DFT results

| Crystal | Space group | Case | Theory | Result | observed |
|---|---|---|---|---|---|
| IKO₃ | P2₁2₁2₁ | - | r²SCAN | cell volume per atom 17.9 Å3/atom | IKO3 (P1): volume = 17.78 Å³/atom (diffraction) |
| Be₅P₇Sr₂ | P4̄m2 | - | r²SCAN | crystal density 3.02 g/cm^3; energy relative to competing phases 196 meV/atom; electronic DOS g(E_F) 0.22 per eV per atom | - |
| Ga₃Yb | Pm3̄m | - | the free ion's multiplets | μ_eff (free f ion, 300 K) 4.5 μ_B | - |
| hexagonal Na₃P | - | - | r2SCAN, averaged at 300 K | average hole effective mass 2.113 m0 | - |
| AsCa₄Cl₅ | P3̄m1 | gap: HSE06, wavelength: 589, thickness: 500 | r2SCAN with spin-orbit coupling, by independent particles and with the shift to HSE06's gap, at long wavelengths | static refractive index (independent-particle approximation with spin-orbit coupling) 1.88; long-wavelength birefringence in the independent-particle approximation with spin-orbit coupling 0.008 | - |
| B₄InTi₃ | P6̄m2 | - | r²SCAN | cell volume per atom 11.2 Å3/atom | - |
| LiO₆SbSr₃ | R3̄c | element: Sb | a learned potential, harmonic, on a structure that the potential relaxed and DFT didn't | minimum optical mode frequency at Γ from a machine-learning force field (MLFF, imaginary modes negative) 112 cm-1; ω_max(Γ) (MLIP, no LO-TO splitting) 689 cm-1; phonon ω_min over cell-doubling q (ML potential, < 0 if imaginary) 62 cm-1; MLIP minimum phonon frequency ω_min (negative if imaginary, otherwise 0) 0 cm-1; phonon ω_max (MLIP) 706 cm-1; MLIP-predicted mean phonon wavenumber 305 cm-1 | - |
| orthorhombic Y(CO₃)(OH) | - | - | r²SCAN | cell volume per atom 10.2 Å3/atom | - |
| Cu₃SSe₃Ta | R3m | - | PBE | theoretical direct gap E_g^dir 2.10 eV | - |
| AsCs₃O₄ | R3m | - | r²SCAN | ε_∞ 2.77; lowest zone-center optical phonon frequency -25 cm-1; wavenumber of the highest vibrational mode at the Brillouin zone center with TO–LO splitting 829 cm-1 | - |
| MgCd2MoO6 | R3 | - | r²SCAN | formation energy from the elements -1.96 eV/atom | - |
| I₂N₂ThZr | Pmmn | - | r2SCAN+rVV10 | cell volume per atom 25.4 Å3/atom | - |
| As₂CsRh₂ | I4/mmm | - | r²SCAN | r2SCAN resistivity of a square wire of width 8 nm at 300 K 32.3 μΩ cm | - |
| NaP₂S₆Sb | P2₁ | - | HSE06 | theoretical direct gap E_g^dir 3.10 eV | - |
| Cs₂Na₂Te₄Zr | C222 | - | r2SCAN+rVV10 | lowest optical phonon frequency -9 cm-1; wavenumber of the highest vibrational mode at the Brillouin zone center with TO–LO splitting 248 cm-1 | - |
| Fe2OF3 | Amm2 | - | derived from harmonic phonons (r2SCAN+U, with PBEsol+U's Born charges) | r2SCAN+U lattice heat capacity per unit volume at 298 K in the harmonic approximation 2.96 MJ/(m³·K) | - |
| BaGa4 | I4/mmm | - | r²SCAN | phonon-limited electrical resistivity at 300 K in the lowest-resistivity direction 17.73 μΩ cm; resistivity anisotropy ρ_max/ρ_min 2.15; ρ_ph(77 K) from Ziman's formula with r2SCAN 3.98 μΩ cm; temperature coefficient of the phonon-limited resistivity at 300 K in r2SCAN 0.35 % per K; Drude relaxation time at 300 K (r2SCAN) 10.0 fs; Drude plasma frequency calculated with r2SCAN 4.76 eV | - |
| FeNiPt₂ | P4/mmm | - | r²SCAN | current spin polarization (I_maj − I_min)/(I_maj + I_min) 56 %; minimum plasma frequency over all directions 6.23 eV; maximum directional plasma frequency ω_p,max 6.27 eV; product of bulk resistivity and electron mean free path 9.8 10⁻¹⁶ Ω m²; ρλ along the best axis 9.8 10⁻¹⁶ Ω m²; worst-axis ρλ product 9.9 10⁻¹⁶ Ω m² | - |
| Li₃NbS₄ | P4̄3m | - | r²SCAN | crystal density 2.31 g/cm^3; energy relative to competing phases 26 meV/atom; atomization energy per atom 4.20 eV/atom | Li3NbS4 (rock salt): density = 2.92 g/cm³ (powder, mechanochemically prepared, may contain amorphous phase, gas pycnometry) |
| HKSb₂Ti₂ | P4/mmm | - | r2SCAN+rVV10 | crystal density 4.61 g/cm^3; energy relative to competing phases 35 meV/atom; atomization energy per atom 3.66 eV/atom; electronic DOS g(E_F) 0.34 per eV per atom | - |
| Al₃BaGe | I4mm | - | r²SCAN | crystal density 4.19 g/cm^3; energy relative to competing phases 63 meV/atom; atomization energy per atom 3.66 eV/atom; electronic DOS g(E_F) 0.48 per eV per atom | - |
| Li₃NaO₄Si | P4₂/m | - | r²SCAN | formation energy from the elements -2.50 eV/atom | - |
| RhBe3 | Pmmn | - | PBEsol | magnetic moment per atom 0.00 μ_B/atom | - |
| BiGaO₃ | R3c | - | HSE06 | magnetic moment per atom 0.00 μ_B/atom | - |